MS-PBEl predicts that β-titanium(III) bromide (remark: doubtful: the k-mesh, or the interpolation on it, may be too coarse) has a net spin moment of 0.04 μB/atom.
SevenNet-l3i5 (machine-learned potential) gives CaAg5Si in P4/mmm, #123 a C44 of 1.92 GPa and a Poisson's ratio (Voigt–Reuss–Hill average) of 0.442.
DFT-r2SCAN predicts that epsilon-Cu3Sn in Pmmn (+1.6% biaxial strain in the (001) plane, other dimensions held) has a ⟨dNN⟩ of 2.628 angstrom, a d_min(Sn–first shell) of 2.739 angstrom and a maximum distance from Sn to its first-shell neighbors of 2.790 angstrom.
DFT-PBEsol gives InGa2N3 in Imm2, #44 (+2% biaxial strain in (100), no Poisson relaxation) a ⟨dNN⟩ of 2.007 angstrom, a d_min(In–first shell) of 2.149 angstrom and a maximum distance from In to its first-shell neighbors of 2.188 angstrom.
DFT-r2SCAN gives Fe4SiGe3 in Im-3m, #229 a frequency of the highest optical mode at Γ in the computed cell of 327.9 cm^-1 and a mixing enthalpy with respect to Pm-3m FeSi and Pm-3m FeGe of 33.13 meV per atom.
DFT-HSE06 gives MgCdO2 in R-3m, #166 a calculated smallest valence-to-conduction band gap at the same k-point of 3.385 eV.
SevenNet-0 (machine-learned potential) predicts that Na4Ta3NbO12 in Im-3m, #229 has a longitudinal wave velocity of the polycrystalline aggregate of 7.329 km/s, a vt (polycrystal) of 4.071 km/s and a ΘD (elastic) of 578.7 K.
RS-DDH predicts that K2MgGeSe4 in I-42m, #121 (+3.6% equibiaxial strain in (110)) has a calculated bandgap of 3.35 eV.
G0W0+BSE gives NaAg3TiS4 in P-43m, #215 an Eb^exc of the direct-exciton ground state of 0.664 eV.
SCAN predicts that CaZn4Te5 in I-4m2, #119 (remark: doubtful: it includes the strain energy of another functional's geometry) has a formation energy from the elements of -0.65 eV per atom.
DFT-HSE06 predicts that InGa3AlN5 in R3m (+1.6% biaxial strain in the (0001) plane) has an atomic volume of 12.3 Å³/atom.
optB88-vdW gives RuPt2Zn in P4/mmm an electronic DOS in a window of about ±0.2 eV centered on the Fermi energy of 0.991 states/eV per atom and a ⟨vF⟩ of 3.549 10⁵ m/s.
DFT-r2SCAN gives Hg3Zn3S5Se in P3m1, #156 a density of 6.194 g/cc, a ⟨dNN⟩ of 2.398 angstrom, a lattice parameter a of 4.012 angstrom and an average of the 4 shortest interatomic distances from the Hg site of 2.547 angstrom.
DFT (LDA) gives CaIr2SiGe in I4mm, #107 (+2% equibiaxial strain in (100)) an electronic DOS in a window of about ±0.2 eV centered on the Fermi energy of 0.287 states/eV per atom, an E(ε) − E(0) of 11.01 meV per atom and an average in-plane stress (tensile positive) of 5.032 GPa.
HSE03 predicts that L11 PtCu in R-3m, #166 (+3% equibiaxial strain in (11-20)) has a calculated bandgap of 0.00 eV.
DFT (LDA) predicts that Sn5GeSi3C3 in Cm, #8 has a calculated bandgap of 0.00 eV.
PET-MAD-S 1.6 (machine-learned potential) gives Ba2N2F in C2/c, #15 (-2% equibiaxial strain in (001)) a lowest ω_opt(Γ) (< 0 if imaginary) of 61.11 cm^-1.
MACE-MPA-0 (machine-learned potential) predicts that MgLaPd2Ga in I-4m2, #119 has a C44 of 22.94 GPa, a Poisson's ratio (Voigt–Reuss–Hill average) of 0.384, a longitudinal wave velocity of the polycrystalline aggregate of 3.567 km/s, a vt (polycrystal) of 1.547 km/s and a ΘD (elastic) of 189.1 K.
DFT-PBEsol predicts that CaIn2Te4 in I4/m, #87 has a bulk modulus of 17 GPa.
MS2 gives In3Ga5Sb8 in I-4m2, #119 an atomic volume of 30.7 Å³/atom.
MACE-MPA-0 (machine-learned potential) predicts that Na2AsInTe4 in P2/m, #10 has a formation energy from the elements of -0.46 eV per atom.
DFT-PBEsol gives gallium(III) nitride an atomic volume of 11.4 Å³/atom. When it is measured, the volume is 11.52 Å³/atom (diffraction).
rigid-ion Morse (force field) predicts that rock-salt BaO in Fm-3m (at 2 GPa) has an atomic volume of 20.1 Å³/atom.
DFT-HSE06 gives Ta2NiAl3 in P6_3/mmc, #194 (under 20 GPa pressure) a calculated bandgap of 0.00 eV.
DFT (LDA) gives PbGe3 in C2/m, #12 a vt (polycrystal) of 2.234 km/s and a ΘD (elastic) of 251.0 K.
rVV10 predicts that CuAgWS4 in I222 has a directional harmonic mean hole mass ⟨1/mh*⟩⁻¹ of 1.011 m0, a Voigt–Reuss–Hill shear modulus of 16.77 GPa, an E_Hill of 42.07 GPa, a frequency of the highest optical mode at Γ in the computed cell of 431.7 cm^-1, a mixing enthalpy with respect to I-42m Cu2WS4 and I-42m Ag2WS4 of -5.560 meV per atom and a Poisson's ratio (Voigt–Reuss–Hill average) of 0.254.
MACE-MPA-0 (machine-learned potential) gives ScPtP in F-43m, #216 a bulk modulus of 147 GPa.
r²SCAN+D3(BJ) gives AgGeSeS2 in C2/m, #12 (-1.5% equibiaxial strain in (001)) a maximum distance from Ag to its first-shell neighbors of 2.601 angstrom and a relative change in the (001) interplanar spacing of 1.623 %.
MACE-MPA-0 (machine-learned potential) gives Co3InAl2 in P4/mmm, #123 a formation energy from the elements of -0.32 eV per atom.
DFT-HSE06 gives K2NiF4-type Rb2MgF4 in I4/mmm a calculated smallest valence-to-conduction band gap at the same k-point of 8.782 eV.
DFT-HSE06 predicts that Ta3NbNi2 in Amm2 has a formation energy from the elements of -0.06 eV per atom.
M06-SX gives CuSnBi in F-43m, #216 a calculated bandgap of 0.00 eV.